r²SCAN run on ThAu2Al2 (space group Cmme, #67), Cu_Au (5-fold site), 1 out of 12 finished: a = 6.194 Å, cell length b = 6.204 Å, lattice parameter c = 10.37 Å, avg. dopant–NN distance (5 neighbors) = 2.463 Å, ΔV/V (per-atom volumes) = -0.942 %
rev-vdW-DF2 run on MoSSe, nanosheet finished: conduction band minimum below the vacuum level = 4.33 eV
GGA-PBE run on zirconium(IV) carbide (space group R3m, #160), (11-20) face, slab thickness = 4.9 Å finished: surface energy per unit area = 2.14 J m⁻² [experiment: ZrC (Fm-3m): mean surface energy 0.9 J/m²]
PBE+D3(BJ) run on AuCuO (space group Cmme, #67), Va_O×, supercell of 24 atoms finished: computed largest Eg near the Fermi energy = 0.567 eV, computed energy gap between occupied and unoccupied states = 0.567 eV
DFT-LDA run on zinc-blende cadmium monosulfide (space group F-43m, #216), (1 1 0) face, slab thickness = 8.3 Å (remark: doubtful: it includes the strain energy of another functional's geometry) finished: surface energy per unit area = 0.52 J m⁻²
GGA-PBEsol run on Al5P2As3 (space group I-4m2), (100) surface, 7.9 Å film finished: conduction band minimum below the vacuum level = 4.40 eV
revPBE+D3(BJ) run on beta-brass (CuZn) (space group Pm-3m, #221), (1 1 0) face, slab thickness = 10.5 Å (remark: doubtful: it includes the strain energy of another functional's geometry) finished: surface energy per unit area = 2.20 J m⁻²
PBE+D3(BJ) run on SnPtSe4 (space group C2/m, #12), nanosheet, 1L finished: avg. NN distance rNN = 2.558 Å, height difference Δz between the highest and lowest atoms = 3.038 Å, a = 3.767 Å, cell length b = 6.507 Å
r²SCAN run on ZrV2CN2 (space group P3m1, #156), S_N (next to 3 V and 3 Zr), with 25% sulfur finished: density of states within about 0.4 eV of the Fermi energy = 0.637 states/eV per atom
WC run on titanium monosilicide (space group Cmmm, #65), (0 1 0) face, slab thickness = 4.2 Å finished: density of states within about 0.2 eV of the Fermi energy = 0.532 states/eV per atom
GGA-PBE run on IrNiSi2 (space group Pmm2, #25), (1 1 0) face, slab thickness = 6.7 Å (remark: doubtful: it includes the strain energy of another functional's geometry) finished: surface energy per unit area = 1.05 J m⁻²
revPBE run on Ba-122 (barium iron arsenide), P_As, with 25% phosphorus (remark: doubtful) finished: density of states within about 0.4 eV of the Fermi energy = 0.732 states/eV per atom
HSE run on ZrTe (space group P-6m2) finished: computed band-gap energy = 0.00 eV
HSE06@PBE run on orthorhombic germanium(II) selenide, nanosheet, 2 ML finished: valence band maximum below the vacuum level = 4.81 eV [experiment: GeSe (orthorhombic layered, Pnma): ionisation energy 5.48 eV (XPS)]
GGA-PBEsol run on MoRu (space group P-6m2, #187), (11-20) face, slab thickness = 6.8 Å finished: surface energy per unit area = 3.05 J m⁻²
PET-OMat-S (machine-learned potential) run on Co3InSnS2 (space group R-3m), neutral Co-on-In antisite, 28-atom cell, from the pure elements finished: formation energy = 2.49 eV